{"formula": "half-Heusler HfPtPb", "sg": "F4̄3m", "xc": "DFT-r2SCAN", "volume [Å3/atom]": 22.2}
{"formula": "LiBa6SbN2", "sg": "P-6m2", "xc": "r2SCAN+rVV10", "density [g/cm³]": 4.67, "energy relative to competing phases [meV/atom]": 46, "crystal binding energy relative to isolated atoms [eV per atom]": 3.46, "electronic density of states at the Fermi level N(EF) [per eV per atom]": 0.40}
{"formula": "Sr₃Os₂Tc₂O₁₂", "sg": "C2", "case": "transition: Curie", "xc": "r2SCAN linear response, Monte Carlo", "Curie temperature from linear response [K]": 818}
{"formula": "12R-Ba₄ZrRu₃O₁₂", "xc": "DFT-r2SCAN", "maximum atomic magnetic moment μ_max [μ_B]": 0.89, "magnetization [T]": 0.00, "min(E_non-FM) − EFM [meV per magnetic atom]": -1}
{"formula": "ScPd₆Al", "sg": "Fm3̄m", "xc": "DFT-r2SCAN", "bulk elastic modulus [GPa]": 171}
{"formula": "TlInP₂", "sg": "P4̄2₁m", "xc": "r2SCAN+rVV10", "modulus of rigidity [GPa]": 12, "Young's modulus [GPa]": 32.4}
{"formula": "Na₂CuP", "sg": "P6₃/mmc", "xc": "DFT-r2SCAN", "bulk elastic modulus [GPa]": 42}
{"formula": "ZrFe₅", "sg": "F4̄3m", "xc": "DFT-r2SCAN", "net magnetic moment μ [μ_B/atom]": 1.95}
{"formula": "LiAlSeBr₂", "sg": "Cc", "xc": "DFT-r2SCAN", "volume [Å3/atom]": 27.6}
{"formula": "K₂Mn₄As₃F", "sg": "I4̄m2", "case": "transition: Curie", "xc": "r2SCAN+rVV10 fit to orders, Monte Carlo", "Curie temperature from exchange parameters fitted to energies of magnetic configurations [K]": 375}
{"formula": "Sr₂Fe₂O₅", "sg": "C2/c", "xc": "r2SCAN+rVV10", "maximum atomic magnetic moment μ_max [μ_B]": 3.54, "magnetization [T]": 0.00, "min(E_non-FM) − EFM [meV per magnetic atom]": -380, "measured": "Sr2Fe2O5 (Pnma): ordered moment = 4.5 μB (for Fe, 77 K)"}
{"formula": "NaFeWO₅", "sg": "P2₁2₁2₁", "xc": "r2SCAN+rVV10", "computed energy gap [eV]": 1.89}
{"formula": "Cu₃Fe₄ThO₁₂", "sg": "Im3̄", "xc": "DFT-r2SCAN", "volume [Å3/atom]": 10.1}
{"formula": "LuPO4", "sg": "P4/nbm", "xc": "DFT-r2SCAN", "net magnetic moment μ [μ_B/atom]": 0.00}
{"formula": "Cs2Al2TeSe3", "sg": "C2/c", "xc": "HSEsol", "net magnetic moment μ [μ_B/atom]": 0.00}
{"formula": "SrMnFe₃O₇", "sg": "Cc", "xc": "r2SCAN+U", "density [g/cm³]": 4.52, "energy relative to competing phases [meV/atom]": 31}
{"formula": "Ca₃Fe₂O₅Cl₂", "sg": "Imm2", "xc": "r2SCAN+U", "net magnetic moment μ [μ_B/atom]": 0.00}
{"formula": "Li₂CuSi", "sg": "F4̄3m", "xc": "DFT-r2SCAN", "net magnetic moment μ [μ_B/atom]": 0.00}
{"formula": "PdBi", "sg": "I4₁/amd", "xc": "DFT-r2SCAN", "volume [Å3/atom]": 21.6, "measured": "PdBi (P63/mmc): volume = 22.04 Å³/atom (diffraction)"}
{"formula": "CsVI3", "sg": "P63/mmc", "xc": "r2SCAN+U", "net magnetic moment μ [μ_B/atom]": 0.00}
{"formula": "KNaAl2H8", "sg": "R-3", "xc": "DFT-HSE06", "computed Eg^dir [eV]": 6.29}
{"formula": "Li6AlMoO7F", "sg": "F-43m", "xc": "DFT-HSE06", "computed Eg^dir [eV]": 1.34}
{"formula": "NaCrCl₃", "sg": "Cc", "case": "kelvin: 600", "xc": "PBEsol+DMFT on the frontier bands at 600 K, paramagnetic", "paramagnetic DMFT energy gap in a low-energy model of the frontier bands [eV]": 2.7, "screened local moment along a single axis in paramagnetic frontier-band DMFT [μ_B]": 4, "instantaneous local magnetic moment along one axis from DMFT on the frontier bands [μ_B]": 3.99}
{"formula": "NaAgGa₂Te₄", "sg": "I4̄m2", "xc": "HSEsol", "computed Eg^dir [eV]": 0.91, "density [g/cm³]": 5.42}
{"formula": "BaSr₂Mn₃O₉", "sg": "P4/mmm", "xc": "r2SCAN+U", "min(E_non-FM) − EFM [meV per magnetic atom]": -37}
{"formula": "BaSr3NiO5", "sg": "R3m", "xc": "r2SCAN+U", "maximum atomic magnetic moment μ_max [μ_B]": 1.70, "magnetization [T]": 0.15, "min(E_non-FM) − EFM [meV per magnetic atom]": 0.0}
{"formula": "BeZn₂P₂", "sg": "P4₂/nmc", "xc": "DFT-r2SCAN", "net magnetic moment μ [μ_B/atom]": 0.00}
{"formula": "GdPd₂Hg", "sg": "Fm3̄m", "xc": "DFT-r2SCAN", "formation energy from the elements [eV per atom]": -0.67}
{"formula": "MnAg₇O₂", "sg": "R3̄m", "xc": "DFT-r2SCAN", "net magnetic moment μ [μ_B/atom]": 0.00}
{"formula": "LiTl₂FeCl₆", "sg": "P4/mbm", "xc": "r2SCAN+U+rVV10", "net magnetic moment μ [μ_B/atom]": 0.00}
{"formula": "SiP", "sg": "P6₃/mmc", "xc": "r2SCAN+rVV10", "density [g/cm³]": 2.39, "crystal binding energy relative to isolated atoms [eV per atom]": 4.35, "measured": "SiP (Cmc21): density = 2.4 g/cm³ (powder)"}
{"formula": "RbSn₂Br₅", "sg": "I4/mcm", "xc": "r2SCAN+rVV10", "formation energy from the elements [eV per atom]": -1.16}